fct iron platinum was studied in TM, where its DOS within ~0.2 eV of EF equals 0.610 states/eV per atom, its average electron speed at the Fermi level equals 5.334 10⁵ m/s, its degree of spin polarisation around EF equals -38.97 % and its largest local magnetic moment (spin contribution) equals 2.936 Bohr magnetons. In experiments on it, the ordered moment is 2.8 μB (for Fe, by neutron diffraction, on a bulk sample).
Within LDA, MnFe3CoNi (Pm) (on the lattice of MnFe3PdNi) is found to have a DOS within ~0.2 eV of EF of 1.532 states/eV per atom, a degree of spin polarisation around EF of -3.12 % and a largest local magnetic moment (spin contribution) of 2.480 Bohr magnetons.